Computed values

SrIn₂P₂ in P6₃/mmc, No. 194 | DFT (PBEsol) | calculated minimum vertical band gap: 0.293 eV
TaO2 in I41/a | DFT (PBE) (remark: doubtful: the gap is so narrow that the bands may be crossed or inverted) | calculated minimum vertical band gap: 0.427 eV; vs experiment: TaO2 (P42/mnm): band gap = 0.3 eV (film, spectroscopic ellipsometry)
HgCdS2 in P3m1 | DFT (r2SCAN) | calculated minimum vertical band gap: 0.362 eV
ordered Cd₀.₅Zn₀.₅Se₀.₅Te₀.₅ in Pm, No. 6, (001) plane strained biaxially by +2% | DFT-LDA | calculated minimum vertical band gap: 0.305 eV
CsKMgSe₂ in P-4m2, No. 115 | GW (G0W0 from LDA) | calculated minimum vertical band gap: 2.888 eV
Sn₂GeSe₆, 2D sheet | DFT (PBE) | calculated minimum vertical band gap: 0.868 eV
scandium aluminate (ScAlO₃) in R-3c, No. 167, at 5 gigapascals | DFT (r2SCAN) | calculated minimum vertical band gap: 4.548 eV
Cs₂HF in R-3m, No. 166 | WC | calculated minimum vertical band gap: 3.375 eV